[MACE-MPA-0 (machine-learned potential)] GaN in P63/mmc: E_f = 0.02 eV atom⁻¹; vs expt.: GaN (P63mc): formation enthalpy = -160 kJ/mol (298 K, thermochemical tables)
[PET-OMAD-S (machine-learned potential)] CdZn3S3Te in Cm, ε_[100] = +1.5%, uniaxial: minimum optical phonon frequency ω_min at the Γ point (imaginary modes negative) = 34.51 cm^-1
[PBEsol] ScIn2AlN4 in I-4: static relative permittivity = 11.6
[r2SCAN] CdIn2S4 in I-42m: static relative permittivity = 9.0; vs expt.: CdIn2S4 (Fd-3m): static permittivity = 17
[HSE06] AuBiOS in Cmme: E_f = -0.57 eV atom⁻¹
[SevenNet-0+D3(BJ) (machine-learned potential)] MgGeP2O8 in C2/m, +2% uniaxial strain along [001]: cell volume per atom = 10.7 Å³/atom
[r2SCAN] CdGa4Bi4Te in R3m, under biaxial strain of +3% in the (11-20) plane: length of lattice vector a = 4.597 angstrom, unit cell dimension c = 57.20 angstrom, calculated density = 6.612 g/cm^3, average distance from each atom to its closest neighbor = 2.774 angstrom, d_min(Cd–first shell) = 2.875 angstrom, maximum distance from Cd to its first-shell neighbors = 2.932 angstrom
[HSEsol] Sc4HfTiIr6 in C2/m: N(E) within ~0.4 eV of EF = 0.262 states/eV per atom
[rVV10] TiW3S5Te3 in P3m1: E_f = -0.61 eV atom⁻¹
[r2SCAN] rutile MgF2, relaxed from the Pnnm structure: minimum optical phonon frequency ω_min at the Γ point (imaginary modes negative) = 84.59 cm^-1, mean phonon thermal conductivity κph at a temperature of 300 K = 23.51 W/(m K), κph(300 K) perpendicular to the c axis = 19.55 W/(m K), c-axis component of the lattice thermal conductivity tensor at 300 K = 31.42 W/(m K), orientation-averaged phonon thermal conductivity at 300 K for isotopically pure material = 23.89 W/(m K); vs expt.: thermal conductivity = 15 W/(m K) (293 K), thermal conductivity = 21 W/(m K) (single crystal, in the basal plane), thermal conductivity = 0.21 W/(cm K) (single crystal, along c, at 273 or 293 K)
[PBEsol] KAgTe in P63/mmc: incompressibility = 27 GPa
[HSEsol+SOC] ZnHgAl in P4/nmm: theoretical Eg = 0.00 eV